Computed values

Calculations on YTaO4 [P-4m2] with MACE-MPA-0+D3(BJ) (machine-learned potential) yield a V/N of 11.4 Å³/atom. Experiment gives YTaO4 (P2/c) a volume of 12.22 Å³/atom (diffraction).
With PBEsol, we obtain for Hf3TiO8 [Immm] (+3% uniaxial strain along [100]) (remark: doubtful) an electron effective mass m* of 1.57 m₀.
With PBEsol, we obtain for WRuO4 [Cmmm] (biaxially strained by -2.25% in the (100) plane) an a-axis length of 6.812 Å, a b-axis length of 6.677 Å, a lattice parameter c of 2.718 Å, a density ρ of 9.375 g/cm^3, an average nearest-neighbor distance ⟨dNN⟩ of 1.925 Å and a minimum first-shell distance around O of 1.923 Å.
With PBE+D3(BJ), we obtain for Ta3SnS8 [Imm2] a V/N of 19.6 Å³/atom.
Calculations on Ba2TiPbO6 [P4/mmm] with r2SCAN yield a V/N of 14.3 Å³/atom.
Calculations on CdMn4S5 [R-3m] ((0001) biaxial strain, ε∥ = +1.5%, ε⊥ = 0) with MACE-MPA-0 (machine-learned potential) yield an E_strain of 2.851 meV per atom and an average in-plane stress (σxx + σyy)/2 (tensile > 0) of 1.697 GPa.
With PBE, we obtain for tetragonal zirconium oxide sulfide (remark: doubtful) a ⟨ε∞⟩ of 10.26 and a long-wavelength index of refraction (isotropic average) of 3.203.
Calculations on HfSnS2Se2 [P2/m] with LAK (remark: doubtful: it includes the strain energy of another functional's geometry) yield a ΔEf of -0.99 eV per atom.
Calculations on FeCo3 [Cmmm] (+2.25% uniaxial strain along [001], other dimensions held) with PBE yield a magnetic moment per atom of 1.86 μ_B/atom.
Calculations on LiLaZrTiO6 [P2/m] with r2SCAN yield a ΔEf of -3.31 eV per atom.
Calculations on MnMoH [P3m1] with PBE yield a N(E) within ~0.2 eV of EF of 0.736 states/eV per atom and an average Fermi velocity of 2.867 10⁵ m/s.
Calculations on Hf2Zr2Si3Ge [Pm] (biaxially strained by +2.4% in the (001) plane) with PBEsol yield a V/N of 17.7 Å³/atom.
With PBE, we obtain for In3GaAs4 [P-43m] (+1.6% uniaxial strain along [111]) an a-axis length of 6.099 Å, a density ρ of 5.228 g/cm^3, an average nearest-neighbor distance ⟨dNN⟩ of 2.587 Å, a minimum first-shell distance around In of 2.673 Å, a largest In–ligand distance in the first coordination shell of 2.690 Å and an average lateral strain of -0.319 %.
Calculations on ordered Cd0.5Zn0.5O [P3m1] (-1% [0001] uniaxial strain) with PBEsol yield a calculated band gap of 0.00 eV.
With PBE, we obtain for AgCoAl [I4mm] a V/N of 14.1 Å³/atom.
Calculations on HfTiO4 [R-3m] with PBEsol yield a ΔEf of -3.21 eV per atom. Experiment gives HfTiO4 (orthorhombic alpha-PbO2 type, disordered, Pbcn) a formation enthalpy of -2034 kJ/mol (powder, 298 K, oxide-melt solution calorimetry with tabulated oxide enthalpies).